formula; symmetry; case; theory; remark; result; measured
pyrite-type ruthenium diselenide; -; -; HSE06@PBE; -; calculated direct band gap 1.109 eV; -
rock-salt barium monosulfide; No. 225; (001) plane strained biaxially by +1.6%; DFT-PBEsol; without LO-TO splitting; ω_max(Γ) 158 cm⁻¹; unstrained BaS (Fm-3m): highest zone-centre phonon 150 cm⁻¹ (infrared reflection TO mode)
zinc-blende Si₀.₅Ge₀.₅; No. 216; -; PET-OMAD-S (machine-learned potential); -; mean atomic volume 21 Å³ per atom; -
Nb (columbium); -; -; DFT (r2SCAN); -; "DOS within ~0.2 eV of E_F 1.443 states/eV per atom; mean Fermi velocity ⟨v_F⟩ 5.862 10⁵ m/s; orientationally averaged unscreened plasma frequency 9.285 eV; product of resistivity and electron mean free path, averaged over directions 3.958 10⁻¹⁶ Ω m²"; plasma energy 7.91 eV (from infrared Drude fit, optical), product of resistivity and mean free path 3.72 10⁻¹⁶ Ω m² (the material constant of Mayadas et al.)
Sr2SeO; P4/mmm; -; DFT-PBEsol; -; mean atomic volume 24 Å³ per atom; -
CdTe (cadmium(II) telluride); -; -3% uniaxial strain parallel to [001]; DFT-PBE; -; "hole eff. mass (directional harmonic avg.) 0.127 m₀; E_strained − E_unstrained 2.276 meV atom⁻¹; uniaxial stress σ (positive in tension) -0.637 GPa"; unstrained CdTe (F-43m): hole mass 0.72 mₑ (of the heavy hole)
β-cristobalite silicon(IV) oxide; No. 122; (001) plane strained biaxially by -3%; DFT (r2SCAN); -; "lattice constant a 4.816 Å; calculated density 2.324 g/cm^3; average nearest-neighbor distance 1.613 Å; shortest Si nearest-neighbour distance 1.613 Å; distance from Si to its farthest first-shell neighbor 1.613 Å"; "unstrained SiO2 (α-tridymite): density 2.27 g/cm³ (298 K); unstrained SiO2 (β-cristobalite, I-42d): a = 5.07, c = 7.17 Å"
gamma-titanium monoaluminide; -; -; DFT-PBEsol; -; room-temperature resistivity 20 μΩ·cm; TiAl (phase not stated): resistivity 48.5 μΩ cm (fused sample)